Computed values

Formula	Symmetry	Case	Functional	Remark	V/N [Å³ per atom]	lab value
rhombohedral AlGaAsSb	R3m, #160	-	PET-OMat-S (machine-learned potential)	-	27.1	-
Hf3ZrPb8	Cm	-	PBEsol	-	24.5	-
Cu2In	C2/c	-	r2SCAN+SOC	-	14.8	-
tetradymite (Bi2Te2S)	-	-	LDA	-	29.9	volume 32.29 Å³/atom (diffraction)
rhombohedral Pb3Cd2S2Te3	R3m, #160	-	LDA	-	34.2	-
rhombohedral ordered Mg0.4Cd0.6Te	R3m, #160	-1% (10-10) biaxial strain	r²SCAN	-	34.3	-
triclinic NbTe2Br2	P-1, #2	+3% (001) biaxial strain	rVV10	-	31.1	-
cubic perovskite strontium metasilicate	-	+3% [110] uniaxial strain	r2SCAN+rVV10	-	9.9	unstrained SrSiO3 (C2/c): volume 14.87 Å³/atom (293 K, diffraction)
monoclinic YAcRb2Te4	P2/m, #10	-	PET-MAD-S 1.6 (machine-learned potential)	-	40.3	-
monoclinic PtLi2K2O4	C2/m, #12	-0.5% [001] uniaxial strain	r²SCAN	-	12.0	-
trigonal PtTiS2Se2	P-3m1, #164	-	HSE06+D3(BJ)	-	18.9	-
orthorhombic Zn3Sr2	Immm, #71	-	LDA	-	23.6	-
tetragonal N (nitrogen)	P42/mnm, #136	P = 1 GPa	HSE06+D3	doubtful: two programs disagree under rVV10	18.1	-
tetragonal ZnLiBa4	P4/mmm, #123	-	optPBE-vdW	-	45.4	-
hexagonal NbTiC2	P-6m2, #187	-	PBEsol	-	12.4	-
monoclinic SnCdLi2TeSe3	Cm, #8	-	HISS	-	27.3	-
tetragonal PbSrS2	P4/mmm, #123	-	PET-OMat-S (machine-learned potential)	-	27.5	-
double perovskite strontium aluminum tantalate	Fm-3m, #225	-1.2% [001] uniaxial strain	r²SCAN	-	11.7	-
Sn3InO	Pm-3m	-	SevenNet-l3i5 (machine-learned potential)	-	23.3	-
Sc2O	Fddd	-	MACE-MPA-0 (machine-learned potential)	-	15.8	-
monoclinic Ca2V2O7 (calcium pyrovanadate)	C2/m, #12	-	PBEsol	-	14.5	-
trigonal Zn3CdBe2Se6	P3m1, #156	-	r²SCAN	-	21.8	-
L12 Au3Pt	Pm-3m, #221	-	LDA	-	16.2	-
monoclinic Hg4S2SeTe	Cm, #8	-	MACE-MPA-0 (machine-learned potential)	-	30.6	-
monoclinic ZnBe2Se3	Cc, #9	-	PET-OMat-S (machine-learned potential)	-	19.3	-
monoclinic ordered GaP0.25Sb0.75	Cm, #8	-0.8% (001) biaxial strain	HSE06	-	26.3	-
trigonal Pt2Hf3SSe9	P3m1, #156	-	rVV10	-	24.2	-
tetragonal ordered Ga0.75Al0.25N	I-42m, #121	-	PBEsol	-	11.1	-
monoclinic NbTaCSe2	C2/m, #12	-	rVV10	-	17.9	-
hexagonal TiAs (titanium arsenide)	P-6m2, #187	-1% (0001) biaxial strain	HSE06	-	17.1	-
Cu3Ni	I4/mmm	-	HSE06	-	11.5	-
monoclinic PbSbO2I	P21/m, #11	-	mBEEF	-	26.5	-